Simulation summary

(001) tetragonal ordered In0.5Ga0.5Bi surface (P-4m2, tetragonal), 14.3 Å thick film
functional: PBEsol
WF: 4.36 eV

AsP (Cmc21)
functional: PBE+D3(BJ)
crystal density: 4.468 g/cm3
mean nearest-neighbour distance: 2.373 Å
a-axis lattice constant: 3.557 Å
unit-cell parameter b: 10.55 Å
lattice parameter c: 4.194 Å
mean P–neighbor distance (3 nearest neighbors): 2.380 Å

double perovskite strontium copper tungstate
functional: TPSS
net magnetization: 0.10 μ_B/atom

trigonal NbSSe (P3m1, trigonal)
functional: PBE
calculated energy gap: 0.00 eV

monoclinic Hf2TiSe3Te3 (Cm, monoclinic)
functional: vdW-DF-C09
average DOS within approximately ±0.2 eV of the Fermi level: 0.271 states/eV per atom

Nb2Pt2SSe7 (Pm)
functional: PBEsol
average DOS within approximately ±0.4 eV of the Fermi level: 0.412 states/eV per atom

(10-11) trigonal Li2HfN2 surface (P-3m1, trigonal), 7.5 Å thick film
functional: PW91
IP: 2.99 eV

(11-20) rhombohedral ordered Ge0.25Si0.75 surface (R3m, rhombohedral), d_slab = 15.5 Å, hydrogen termination
functional: r²SCAN
IP: 4.66 eV

Ga6Se3Te2S, sheet
functional: PBE+D3(BJ)
remark: doubtful
E_vac − E_CBM: 3.78 eV

CuAu-ordered GaSb0.5As0.5, neutral vacant gallium site, 32-atom supercell, referenced to the pure elements
functional: PBE
E_f: 2.26 eV

monoclinic GeSi2N4 (Pm, monoclinic), neutral vacant germanium site (site 1 of 2), simulation box of 42 atoms
functional: r²SCAN
net spin magnetisation per cell: 4 μB
largest local spin magnetic moment μ_spin: 0.792 μB

Cu3AsS4 (Pmn21), P substituting for As, 1 in 4
functional: PBE
ΔE_sub: -0.53 eV

trigonal MoVS2Se2 (P3m1, trigonal), neutral sulfur on the selenium site (next to 3 Mo), 24-atom supercell, referenced to the pure elements
functional: PBE+D3(BJ)
E_f: -0.53 eV

Ga2AlInO6 (R3)
functional: PBE
energy relative to the composition-weighted average of GaAlO3 and GaInO3 in their R3c forms: 18.53 meV per atom

(010) monoclinic TiPdSi2 surface (P21/m, monoclinic), 5.3 Å thick film
functional: PBEsol
average DOS within approximately ±0.2 eV of the Fermi level: 0.707 states/eV per atom

Nb2CP MAX phase, arsenic replacing phosphorus, substituted fraction x = 1/8
functional: PET-OMAD-S (machine-learned potential)
ΔE_sub: 0.66 eV

(11-20) hexagonal SrCuSb surface (P63/mmc, hexagonal), 6.7 Å thick film
functional: r²SCAN
remark: doubtful: it includes the strain energy of another functional's geometry
specific surface energy: 0.90 J/m^2

Ti3CN2 (C2/c)
functional: MACE-MPA-0 (machine-learned potential)
frequency of the lowest Γ-point optical mode (negative values denote imaginary frequencies): 177.3 cm-1

(10-10) wurtzite magnesium telluride surface, 12.0 Å thick film
functional: PBE
IP: 5.81 eV

Cu2WS2Se2 (Fmm2), sheet, 1 layer
functional: PBE+D3(BJ)
enthalpy of formation: -0.23 eV/atom

(100) orthorhombic CoCuGe2 surface (Pmn21, orthorhombic), 8.7 Å thick film
functional: WC
average DOS within approximately ±0.2 eV of the Fermi level: 0.589 states/eV per atom

rhombohedral boron nitride, nanosheet, 4 layers thick
functional: HSE06@PBE
calculated direct gap Eg,dir: 5.646 eV
expt.: BN (hexagonal (h-BN), P63/mmc): smallest direct gap 6.45 eV (film, doped, 300 K, photocurrent excitation spectroscopy)

rhombohedral NiHgAl4 (R-3m, rhombohedral)
functional: MACE-MPA-0 (machine-learned potential)
shear modulus (VRH average): 37.09 GPa
Young's modulus (Voigt–Reuss–Hill average): 96.68 GPa
elastic stiffness constant C11: 137.2 GPa
elastic stiffness constant C12: 57.79 GPa
elastic stiffness constant C13: 54.68 GPa
elastic stiffness constant C33: 129.0 GPa

monoclinic Mo3SSe5 (Cm, monoclinic), nanosheet, 2 layers thick
functional: HSE06@PBE
calculated direct gap Eg,dir: 1.872 eV